DFT results

GaAs–GaP alloy (50% GaP) doped with Be to 10^18.55 cm⁻³, grown at 800 °C, anion share 0.57 and a hydrogen partial pressure of 10^−1 bar, with a post-growth anneal at 550 °C was studied in HSE (33% exact exchange) defect and phase energies in mass action (remark: in holes, at the solubility limit), where its log10 of the maximum achievable doping in cm⁻³ equals 19.37.
Ag1 S3 Ta1 (space group Cmcm) was studied in HSE06 hybrid DFT, where its calculated E_gap equals 0.39 eV.
KVO2(OH)2 (space group Fdd2) was studied in DD-r²SCANH, where its minimum direct energy gap less the fundamental gap with the dielectric-dependent hybrid DD-r²SCANH equals 0.00 eV.
Within r2SCAN meta-GGA, GaN: GaN with 1 Al and 2 H added, and 1 Ga removed, in charge state +2, structure c8a7fa is found to have an energy relative to the initial configuration of -0.33 eV.
Within PET-MAD (on structures that it relaxed, not DFT), the (11-21) surface of YIr3B2 (space group P6/mmm) is found to have a MLIP activation barrier Ea for N₂ dissociation from the gas phase at MLIP-optimized geometries of 0.26 eV.
Within HSE06 hybrid DFT, Ba1 Cu1 Er1 Se3 (space group Cmcm) (remark: 4f levels left out) is found to have a calculated E_gap of 1.74 eV.
Within r2SCAN meta-GGA, Ca1 N2 Nb1 (space group R3̄m) is found to have a cell volume per atom of 12.1 Å^3/atom.
Within r²SCAN+rVV10, the C6 Hf9 Pb4 (0001) surface (space group P3̄m1) is found to have an E_vac − EF of 4.90 eV.
Within r2SCAN meta-GGA, Os2BeSi2 (space group I4/mmm) is found to have a formation energy per atom of -0.38 eV/atom.
Within r2SCAN meta-GGA, the Li1 Pb1 Pt1 Y1 (210) surface (space group F4̄3m) is found to have an E_vac − EF of 3.18 eV.
Within HSE06 hybrid DFT, silver iodide-IV is found to have a calculated E_gap of 2.38 eV. In the lab, AgI (cubic) shows a band gap of 2.8 eV.
Cs1 F6 K1 Mg2 (space group Fm3̄m) was studied in r2SCAN meta-GGA, where its magnetic moment per atom equals 0.00 μB per atom.
Within DFT (PBEsol), Y1 Zn2 (space group Imma) is found to have a formation energy per atom of -0.42 eV/atom. In the lab, it shows a formation enthalpy of -143.8 kJ/mol, or -0.4968 eV/atom (powder, 298 K, zinc vapour pressure by dew point).
Within r²SCAN+rVV10, IrF3 (space group R-3c) is found to have a formation energy per atom of -1.54 eV/atom. Measurements on it find a formation enthalpy of -1013 kJ/mol for Ir2F6 (0 K).
Mg1 S2 Zn1 (space group I4̄2d) was studied in r2SCAN meta-GGA, where its magnetic moment per atom equals 0.00 μB per atom.
Within our DFT code (PBE), Rh3Au/Ru(0001), 25 °C, 1 Pa is found to have a lowest second-layer exchange energy of 0.48 eV, an activation barrier for the O + H reaction of 1.33 eV, an Ea(OH + H) of 0.82 eV and a log10 t_clean (t_clean in seconds) of 8.03.
RbRhPtPb2 (space group I-4m2) was studied in DFT (PBE), where its formation energy per atom equals -0.15 eV/atom.
the Bi1 Cu1 Te2 (101̄0) surface (space group P6₃mc) was studied in r²SCAN+rVV10, where its surface energy σ equals 0.42 J/m2.
cubic barium zirconate was studied in r2SCAN meta-GGA, where its hydrogenic acceptor binding energy equals 20.91 meV, its acceptor Bohr radius equals 6.1 Å and its static relative permittivity εr screening a point charge equals 54.3.
Hg1 Sn1 Te4 Tl2 (space group I4̄2m) was studied in HSE06 hybrid DFT, where its calculated smallest direct gap equals 0.81 eV.
Within HSE06, with the vacuum from r²SCAN+rVV10, the B1 Cu1 S2 (110) surface (space group I4̄2d) is found to have an IP_HSE06 of 5.89 eV and an EA (HSE06, most stable surface) of 3.15 eV.
Within r²SCAN+rVV10, the (101) surface of CeRhAs (space group Pnma) is found to have an E_vac − EF of 3.85 eV.
Within r2SCAN meta-GGA, Mg1 Pd2 Zn1 (space group Fm3̄m) is found to have a cell volume per atom of 14.7 Å^3/atom.
Cl1 Ge1 Mg1 Y1 (space group P3m1) was studied in r2SCAN meta-GGA, where its magnetic moment per atom equals 0.00 μB per atom.
arsenolite (arsenic trioxide) (space group Fd3̄m) was studied in r2SCAN meta-GGA, where its r2SCAN-calculated ε_inf equals 2.94.
Within r2SCAN meta-GGA, Au2 O1 Zr6 (space group Fm3̄m) (remark: the magnetic order is undecided) is found to have a magnetic moment per atom of 0.21 μB per atom.
Ge1 N1 O2 Sc1 (space group C2/m) was studied in HSE06 hybrid DFT, where its cell volume per atom equals 11.9 Å^3/atom.
Within r2SCAN meta-GGA, TaIr (space group Pmma) is found to have a cell volume per atom of 15.8 Å^3/atom. Experiment gives it a volume of 15.47 Å³/atom (diffraction).
Within r²SCAN+rVV10, Ag1 I2 Tl1 (space group I4/mcm) is found to have a magnetic moment per atom of 0.00 μB per atom.
Na-doped CuAlS₂ (10^18.8 cm⁻³) grown at 650 °C with an anion share of 1 and a Cu share of 0.5 was studied in VASP (PBEsol), where its acceptor transition level relative to the VBM equals 0.215 eV, its log₁₀ of the concentration of compensating charges in cm⁻³ equals 14.94 and its supersaturation (μ − μ_sat) equals -0.0675 eV.
B1 C2 Sm1 Tm1 (space group I4mm) was studied in r2SCAN meta-GGA, where its cell volume per atom equals 14.6 Å^3/atom.
Within r²SCAN+rVV10, O6 Pb1 Pt2 (space group P3̄1m) is found to have a calculated smallest direct gap of 1.86 eV.